Cs2VP2 (Ibam, orthorhombic) by PBE -> largest spin moment on one atom 1.090 μB
FePO3 (C2/m, monoclinic) by LDA+U (remark: not the ground state) -> largest spin moment on one atom 3.576 μB
BiNiO3 (R3c, rhombohedral), +1.5% equibiaxial strain in (11-20) by PBE -> largest spin moment on one atom 0.647 μB, energy relative to the unstrained cell 2.502 meV/atom, mean in-plane stress, positive in tension 2.449 GPa [lab value: unstrained BiNiO3 (P-1): ordered moment 1.76 μB (for Ni, 5 K, neutron powder diffraction)]
Pd2Mn3O8 (R-3m) by r2SCAN -> largest spin moment on one atom 2.950 μB